First-principles data

B1 KI / rSCAN / calculated band gap 4.48 eV [measured: band gap = 6.2 eV (B1 (NaCl-type))]
zinc-blende InP in F-43m / LDA / calculated band gap 0.41 eV [measured: band gap = 1.42 eV (zincblende)]
BeZnSeTe in R3m, No. 160, -3% (0001) biaxial strain / HSE06@PBE / calculated band gap 2.41 eV
ScCu₂Si₂ in I4/mmm, No. 139 / PBEsol / calculated band gap 0.00 eV
Cs2GeF6 in Fm-3m / SCAN / calculated band gap 7.17 eV
beta-Li₃N in P6₃/mmc, No. 194 / PBEsol / calculated band gap 1.19 eV [measured: Li3N (P6/mmm): band gap = 2.2 eV (300 K)]
ScInN₂ in R3m, No. 160, (0001) in-plane biaxial strain of +1.6%, no out-of-plane cell relaxation / LDA / calculated band gap 1.29 eV
InGaN₂ in R3̄m, No. 166 / HSE06 / calculated band gap 1.73 eV [measured: In0.5Ga0.5N (alloy, wurtzite, P63mc): band gap = 1.75 eV (film, 295 K, optical absorption)]
zinc-blende ZnO, +2.4% [110] uniaxial strain / GW (G0W0@PBE) / calculated band gap 1.73 eV [measured: unstrained ZnO (zinc blende, F-43m): band gap = 3.27 eV]
B2 ScIr in Pm3̄m, No. 221 / HSE06 / calculated band gap 0.00 eV
Na2Te in Fm-3m, -3% uniaxial strain along [001] / HSE06@PBE / calculated band gap 2.81 eV
rock-salt BaS in Fm-3m, at 3 GPa / PBE / calculated band gap 2.07 eV [measured: BaS (rock salt, Fm-3m) at ambient pressure: band gap = 3.8 eV (indirect)]
BaAlGeH in P3m1, No. 156, -2% (0001) biaxial strain / BLYP / calculated band gap 0.79 eV
rock-salt MgS / GW (G0W0@PBE) / calculated band gap 4.31 eV
cubic AlSb, +1% (001) biaxial strain / PBEsol / calculated band gap 1.00 eV [measured: unstrained AlSb (cubic, F-43m): band gap = 1.62 eV (298 K)]
tetragonal PbTiO₃ in P4mm, No. 99 / HSE06 / calculated band gap 2.93 eV
2H-LiNbS2 in P63/mmc, -1.5% uniaxial strain along [0001], other dimensions held / HSE06 / calculated band gap 1.14 eV
Ni₃Hf₂S₂ in R3̄m, No. 166 / PBE / calculated band gap 0.00 eV
CaZn₂As₂ in P3̄m1, No. 164 / GW (G0W0@PBE) / calculated band gap 1.08 eV
CuMgAs in P4/nmm / HSE06 / calculated band gap 0.00 eV
ScAlN₂ in R3̄m, No. 166, +1.6% (0001) biaxial strain / WC / calculated band gap 0.70 eV
Mg₃ZnSe₄ in Cm, No. 8 / HSE06@PBE / calculated band gap 3.05 eV
β-Mg₂Si, -1% (110) biaxial strain / LDA / calculated band gap 0.00 eV [measured: unstrained Mg2Si (cubic, Fm-3m): band gap = 0.77 eV]
Ca2ZnN2 in I4/mmm / TPSS / calculated band gap 0.71 eV [measured: band gap = 1.6 eV (crystalline Ca2ZnN2, powder)]
rock-salt SrSe, -2.4% [110] uniaxial strain / GW (G0W0@PBE) / calculated band gap 3.34 eV [measured: unstrained SrSe (NaCl type, Fm-3m): band gap = 3.81 eV (single crystal, 2 K, indirect, X conduction band to Γ valence band)]
Ru2Cu in P-3m1 / PBEsol / calculated band gap 0.00 eV
HfPtSi in F-43m, -1.5% biaxial strain in the (111) plane / PBE0@PBE / calculated band gap 2.15 eV
Sr2NCl in R-3m / HSE06 / calculated band gap 2.88 eV
rock-salt ZrB in Fm3̄m, No. 225 / LDA / calculated band gap 0.00 eV [measured: band gap = 0 eV (cubic, a metal, no gap)]
MgZn₃Se₄ in Cm, No. 8 / HSE06@PBE / calculated band gap 2.54 eV
wurtzite ZnS, uniaxial [0001] strain of -3%, laterally clamped / HSE06@PBE / calculated band gap 3.64 eV [measured: unstrained ZnS (2H, P63mc): band gap = 3.91 eV (2 K, gap at Gamma)]
AuCu3-type YIn₃ in Pm3̄m, No. 221, -4.5% (001) biaxial strain / WC / calculated band gap 0.00 eV [measured: unstrained YIn3 (Pm-3m): band gap = 0 eV (a metal, no gap)]